Simulation summary

Formula; Symmetry; Case; experiment; Functional; Remark; Result
L12 AgPt3; Pm-3m; -; -; SCAN; -; DOS near EF (about ±0.4 eV) 0.759 states/eV per atom
Cu3TeS3Cl; R3m; -2.4% (10-10) biaxial strain; -; GGA-PBE; doubtful; static k value 13.6
Ba2BiTaO6; Pmm2; +3% [001] uniaxial strain; -; GLLB-SC; doubtful; harmonic average of the effective mass of holes over crystal directions 1.292 m₀
GePb3C3Sn; Pm; -1% (100) biaxial strain; -; LAK; -; DOS near EF (about ±0.2 eV) 0.154 states/eV per atom
rhombohedral Bi; -; -; volume 35.39 Å³/atom (diffraction); PET-OMAD-S (machine-learned potential); -; cell volume per atom 34.4 Å³ per atom
ScZnAlO4; R3m; -1.5% (0001) biaxial strain; -; rigid-ion Morse (force field); -; cell volume per atom 10.5 Å³ per atom
In4GaSbAs4; I-4m2; -; -; GGA-PBE; -; cell volume per atom 30.0 Å³ per atom
ZrSnTe4; -; sheet; -; GGA-PBEsol; -; work function Φ 5.20 eV
ScMn2Si2; Pbcm; -; -; GGA-PBE; -; maximum site-projected spin moment 2.270 μB
MnNi; P-6m2; -; MnNi (P4/mmm): volume 11.89 Å³/atom (diffraction); MEAM (force field); not the ground state; cell volume per atom 11.7 Å³ per atom
Fe5CrO8; P2/m; -; -; PBE+U; -; cell volume per atom 11.1 Å³ per atom
La2PdCuSb4; P-4m2; -; -; GGA-PBE; -; DOS near EF (about ±0.2 eV) 0.435 states/eV per atom
KLiHI; P4mm; +3% (100) biaxial strain, out-of-plane dimension fixed; -; PBE+D3(BJ); doubtful; harmonic average of the effective mass of holes over crystal directions 0.644 m₀
MoS2; -; freestanding sheet; -; LDA; -; ionization potential (IP) 6.04 eV
TiTaSi2; P-6m2; shear strain of +2.25% between the [11-20] and [0001] directions; -; GGA-PBEsol; -; calculated Eg 0.00 eV
ordered Ga1.5Al0.5O3; R3; +1.5% (0001) biaxial strain; -; MACE-MPA-0 (machine-learned potential); -; cell volume per atom 9.8 Å³ per atom
Ti2MoN3; I4/mmm; -; -; GGA-PBE; -; cell volume per atom 9.8 Å³ per atom
Na2AuNbO4; P-6m2; -; -; MACE-MPA-0 (machine-learned potential); -; formation energy per atom -1.57 eV/atom
rutile HfO2; -; -; -; PET-OMat-S (machine-learned potential); -; min. optical phonon freq. at Γ (imag. as negative) 94.29 1/cm
ordered Ge0.5Si0.5S2; I-4; -; -; WC; -; conduction-band effective mass 0.80 m₀
MnBO3; R-3; -; -; BLYP; doubtful: it includes the strain energy of another functional's geometry; formation energy per atom -2.13 eV/atom
Sr2ZrRuO6; I4/m; +2.4% [100] uniaxial strain; -; GGA-PBEsol; -; cell volume per atom 12.9 Å³ per atom
antifluorite Na2Se; Fm-3m; -; -; PET-OMat-S (machine-learned potential); -; compression modulus 25 GPa
SrAl2NbO6; R32; -; -; LDA; doubtful: it includes the strain energy of another functional's geometry; formation energy per atom -3.25 eV/atom
Mg2SSe; P3m1; at 6 GPa; -; BLYP; -; harmonic average of the effective mass of holes over crystal directions 0.687 m₀
W2Mo2S3Te5; Pm; +0.75% [100] uniaxial strain; -; optB88-vdW; -; conduction-band effective mass 0.72 m₀
ZnGeAl; P4mm; -; -; LDA; -; calculated Eg 0.00 eV
Cd2AsCl; P3m1; -1.2% (0001) biaxial strain; -; CHGNet 0.3.0 (machine-learned potential); -; min. optical phonon freq. at Γ (imag. as negative) 14.69 1/cm
NbCrN2; P4/mmm; -; -; PET-OMat-S (machine-learned potential); -; cell volume per atom 10.1 Å³ per atom
WMoN2; C2/m; +2.4% uniaxial strain along [010], other dimensions held; -; vdW-DF-cx; -; DOS near EF (about ±0.4 eV) 0.456 states/eV per atom
ordered AlAs0.5Sb0.5; R3m; +1.5% (0001) biaxial strain; -; GGA-PBE; without LO-TO splitting; highest Γ-point phonon frequency 341 1/cm
SiC; P-6m2; -; SiC (R3m): volume 10.36 Å³/atom (diffraction); PET-OMAD-S (machine-learned potential); -; cell volume per atom 8.9 Å³ per atom